ilmenite-type MgSnO3 (R-3); GGA-PBE (remark: without LO-TO splitting); highest zone-center phonon: 599 cm⁻¹
ordered SnW₀.₅Mo₀.₅S₄ (No. 25), -1.5% (100) biaxial strain; rVV10; lattice constant a: 3.453 Å; lattice constant b: 11.56 Å; lattice constant c: 6.371 Å; density: 5.054 g/cm³; mean distance to the nearest neighbour: 2.472 Å; shortest distance from Sn to its first shell of neighbours: 2.684 Å
titanium platinum nickel silicide (TiPt₂NiSi₄) (No. 6), -2% uniaxial deformation along [010]; GGA-PBE; lattice constant a: 5.549 Å; lattice constant b: 3.437 Å; lattice constant c: 6.170 Å; density: 8.595 g/cm³; mean distance to the nearest neighbour: 2.427 Å; shortest distance from Pt to its first shell of neighbours: 2.428 Å
berndtite (SnS₂) (No. 164), +1% strain along the [11̄00] axis, no transverse cell relaxation; r²SCAN+D3(BJ); calculated smallest direct gap: 2.233 eV; vs experimental value: unstrained SnS2 (P-3m1): smallest direct gap = 2.88 eV (optical measurement)
Pb₂ZrGeO₆ (No. 38); LDA; calculated band gap: 2.3 eV
ordered Al₀.₅In₀.₅N (No. 115), in the unit cell of AlGaN₂; PW91; hole mass (harmonic mean over directions): 0.459 m_e
ordered OsGe₀.₂₅Si₀.₇₅ (No. 146), +1.5% (112̄0) biaxial strain; GGA-PBEsol (remark: doubtful); electron effective mass: 1.71 electron masses
rock-salt GaAs (No. 225); rSCAN; formation energy: 0.0 eV per atom; vs experimental value: GaAs (F-43m): formation enthalpy = -71 kJ/mol (298 K)
L21 TiFe₂Sn, -2.4% (001) biaxial strain; r²SCAN; volume: 13 Å³ per atom; vs experimental value: unstrained TiFe2Sn (Fm-3m): volume = 14.01 Å³/atom (diffraction)
yttrium indium nitride (Y₄InN₅) (No. 166); GGA-PBEsol; electron effective mass: 0.31 electron masses
PbTiCSn (No. 156); rev-vdW-DF2; formation energy: 0.1 eV per atom
NbRh (Pmma); PET-MAD-S 1.6 (machine-learned potential); volume: 16 Å³ per atom; vs experimental value: volume = 15.25 Å³/atom (diffraction)